Simulation summary

crystal	space group	case	theory	remark	result	measured
MnFePd$_{6}$	No. 123	-	PBEsol	-	net spin moment 1.10 μB/atom	-
Nb$_{3}$WO$_{8}$	No. 12	-	PET-OMat-S (machine-learned potential)	-	cell volume per atom 12.4 Å³ per atom	-
YSc$_{3}$O$_{6}$	No. 146	-	PBE	-	ΔE$_{f}$ -3.50 eV/atom	-
InGa$_{2}$As$_{3}$	No. 119	under biaxial strain of -1.2% in the (001) plane	PET-OMAD-S (machine-learned potential)	without LO-TO splitting	highest-frequency Γ mode without LO–TO splitting 251 cm⁻¹	-
delta′-NbN	P63/mmc	at 15 GPa	PBEsol	-	cell volume per atom 10.0 Å³ per atom	NbN (P63/mmc) at ambient pressure: volume 10.55 Å³/atom (diffraction)
PbSiGe$_{2}$	No. 156	-	PET-OMat-S (machine-learned potential)	-	bulk modulus B 47 GPa	-
BaLaGaO$_{4}$	No. 107	-	PBEsol	doubtful: it includes the strain energy of another functional's geometry	ΔE$_{f}$ -2.73 eV/atom	-
Ge4SSe2Te	Pm	+3% uniaxial strain along [001]	rev-vdW-DF2	-	electron band mass 0.26 m_0	-
PtNiSi$_{2}$	No. 31	-3% [010] uniaxial strain	vdW-DF-cx	-	cell volume per atom 13.6 Å³ per atom	-
CuI	-	sheet, +3% uniaxial strain in its plane, at right angles to a shortest lattice vector	PBE	-	average nearest-neighbor distance 2.683 Å; vertical height h between the lowest and highest atoms 3.352 Å; minimum first-shell distance around I 2.683 Å; longest I bond length in the first coordination shell 2.684 Å; in-plane transverse strain 0.492 %	-
ordered In$_{0.5}$Ga$_{0.5}$Te	No. 156	-	rev-vdW-DF2	-	ΔE$_{f}$ -0.29 eV/atom	-
ordered Si$_{0.5}$Ge$_{0.5}$	No. 11	-	GFN1-xTB (tight binding)	-	cell volume per atom 23.1 Å³ per atom	-
PbGe$_{11}$	No. 156	-	PET-MAD-S 1.6 (machine-learned potential)	-	single-crystal elastic constant C44 26.29 GPa	-
Mg$_{2}$SiO$_{4}$	No. 227	-	PBE	-	hole effective mass (harmonic mean over directions) 2.916 m_0	-
ordered SrHf$_{0.5}$Ti$_{0.5}$O$_{3}$	No. 123	-1.5% [100] uniaxial strain	PBEsol	-	c 4.029 Å; mass per unit volume 6.510 g/cm³; average nearest-neighbor distance 2.125 Å; minimum first-shell distance around Hf 2.014 Å; longest Hf bond length in the first coordination shell 2.038 Å; mean transverse normal strain 0.399 %	-
ScCuFe$_{2}$S$_{4}$	No. 123	-	SevenNet-0 (machine-learned potential)	-	cell volume per atom 16.0 Å³ per atom	-
GeBi2Te4	-	sheet	HSE06	doubtful: the step to a band edge, which was taken from another method's bands, may not hold here	VBM depth below vacuum 4.85 eV	-
ordered Ta$_{0.5}$Nb$_{0.5}$Co$_{2}$	No. 216	-0.8% [001] uniaxial strain	PBE	-	mean density of states in a window of roughly ±0.2 eV centred on E$_{F}$ 1.521 states/eV per atom; spin polarization P close to the Fermi level -12.15 %; max. atomic spin moment m$_{s}$ 0.259 μ_B; energy difference ΔE with respect to the unstrained lattice 0.725 meV/atom; tension-positive uniaxial stress -2.152 GPa	-
cubic NaBiF₆	Fm-3m	-	PBEsol	-	mass per unit volume 3.562 g/cm³; average nearest-neighbor distance 2.052 Å; a 8.641 Å; mean distance between the bismuth site and the 6 closest atoms 2.016 Å	-
ordered InP$_{0.5}$As$_{0.5}$	No. 115	-	GFN1-xTB (tight binding)	-	cell volume per atom 27.2 Å³ per atom	-
Cr$_{3}$V$_{2}$Si$_{3}$	No. 72	-	PBE	-	ΔE$_{f}$ -0.43 eV/atom	-
TiW	No. 65	+1.5% [010] uniaxial strain	EAM (force field)	-	cell volume per atom 16.9 Å³ per atom	-
ordered Ta$_{0.5}$Nb$_{0.5}$C	No. 187	ordered P$\bar{6}$m2 structure with 100% unlike-atom pairs	r2SCAN	doubtful	mean density of states in a window of roughly ±0.4 eV centred on E$_{F}$ 0.427 states/eV per atom	-
Fe$_{2}$CSe	No. 26	at the lattice parameters of Fe$_{2}$CTe	PBEsol	-	net spin moment 0.46 μB/atom	-
W$_{2}$Mo	No. 164	-	LDA (VWN)	-	mean density of states in a window of roughly ±0.2 eV centred on E$_{F}$ 0.524 states/eV per atom; average Fermi velocity 7.536 10⁵ m/s	-
BaHfS$_{3}$	No. 99	at the lattice parameters of SrHfS$_{3}$	PBEsol	-	electron band mass 0.21 m_0	-
In$_{2}$AlP$_{2}$As	No. 119	-	LDA	-	transverse elastic wave velocity in the polycrystal 2.789 km s⁻¹; θ$_{D}$^el 321.4 K	-
2H-CuAlO2	P63/mmc	-2.4% biaxial strain in the (0001) plane	r2SCAN	-	cell volume per atom 9.5 Å³ per atom	unstrained CuAlO2 (P63/mmc): volume 9.99 Å³/atom (diffraction)
HfTaTi$_{2}$Si$_{4}$	No. 47	-	PET-MAD-S 1.6 (machine-learned potential)	-	cell volume per atom 15.5 Å³ per atom	-
NiCuAl2	P4/mmm	+1% uniaxial strain along [001]	PET-OMat-S (machine-learned potential)	-	energy difference ΔE with respect to the unstrained lattice 0.231 meV/atom; tension-positive uniaxial stress 0.569 GPa	-
VTiSi$_{2}$	No. 65	-	vdW-DF-cx	-	ΔE$_{f}$ -0.46 eV/atom	-
Ge$_{2}$SiN$_{4}$	No. 160	+1.5% biaxial (0001) strain at constant perpendicular cell length	PBE0@PBE	-	calculated bandgap energy 3.68 eV	-